DFT results

pyrite-type palladium disulfide
functional: PBE+D3(BJ)
electronic DOS in a window of about ±0.4 eV centered on the Fermi energy: 0.563 states/eV per atom
energy relative to the Pbca phase: 15.65 meV/atom

Ta3Cu (Pm-3m)
functional: EAM (force field)
remark: without LO-TO splitting
ω_max(Γ): 199 cm^-1

ordered InP₀.₅As₀.₅ (P4̄m2, no. 115), +2% biaxial strain parallel to (100)
functional: PET-OMat-S (machine-learned potential)
lowest q = 0 optical phonon frequency ν_opt (minus sign if imaginary): 60.52 cm^-1

InGaSSe (P-6m2)
functional: r2SCAN+D3(BJ)
average electron effective mass: 0.16 m0

B2 TiRu (Pm-3m)
functional: GGA-PBEsol
remark: without LO-TO splitting
ω_max(Γ): 228 cm^-1

RuSrBaO₄ (I4mm, no. 107), -1.5% biaxial strain parallel to (001)
functional: GGA-PBE
electronic DOS in a window of about ±0.2 eV centered on the Fermi energy: 0.472 states/eV per atom
strain-induced change in total energy: 5.707 meV/atom
average in-plane normal stress (+ tensile, − compressive): -4.115 GPa

Ga₂InAlO₆ (P3̄m1, no. 164)
functional: HSE
theoretical minimum direct band gap: 3.945 eV

Ni₃Pt₂Co₄Fe₅ (P4mm, no. 99), ε_[001] = -1.5%, uniaxial
functional: GGA-PBE
net magnetization: 1.68 Bohr magnetons per atom

KCr3O8 (C2/m), -2% uniaxial strain along [001]
functional: GGA-PBEsol
maximum spin magnetic moment on a single atom: 2.393 Bohr magnetons
strain-induced change in total energy: 0.960 meV/atom
uniaxial tensile stress (negative in compression): -0.774 GPa

NbSrO₂Se (P4/mmm, no. 123), in the SrNbO₂S lattice
functional: LDA
electronic DOS in a window of about ±0.2 eV centered on the Fermi energy: 0.261 states/eV per atom

NbTaLi₂O₆ (R3, no. 146), +3% equibiaxial strain in (0001), other strain components zero
functional: GGA-PBE
mean nearest-neighbour distance: 1.971 Å
smallest first-neighbour distance of niobium: 1.902 Å
distance from niobium to the furthest atom in its first coordination sphere: 2.155 Å

K2NiF4-type strontium orthostannate (I4/mmm, no. 139), +2.4% biaxial strain parallel to (100)
functional: GGA-PBEsol
theoretical minimum direct band gap: 2.835 eV
measured: unstrained Sr2SnO4 (Cmce): optical gap = 4.6 eV (roughly, at an unstated temperature, by optical absorption)

moncheite (platinum ditelluride)
functional: optB88-vdW
remark: doubtful: it relaxed to a cell whose proportions differ from the given one's by over 8%
volume: 27.0 Å3/atom
measured: volume = 24.43 Å³/atom (diffraction)

Al₅NiW₂ (P4/mmm, no. 123)
functional: MACE-MPA-0 (machine-learned potential)
volume: 14.3 Å3/atom

Ag5CuSn2 (Pmm2), +2.4% uniaxial strain along [100]
functional: PET-MAD-S 1.6 (machine-learned potential)
volume: 18.2 Å3/atom

Co₂PBr (R3m, no. 160)
functional: GGA-PBE
electronic DOS in a window of about ±0.2 eV centered on the Fermi energy: 0.558 states/eV per atom
average Fermi velocity: 3.180 10⁵ m/s
degree of spin polarisation around EF: -22.40 %
maximum spin magnetic moment on a single atom: 1.712 Bohr magnetons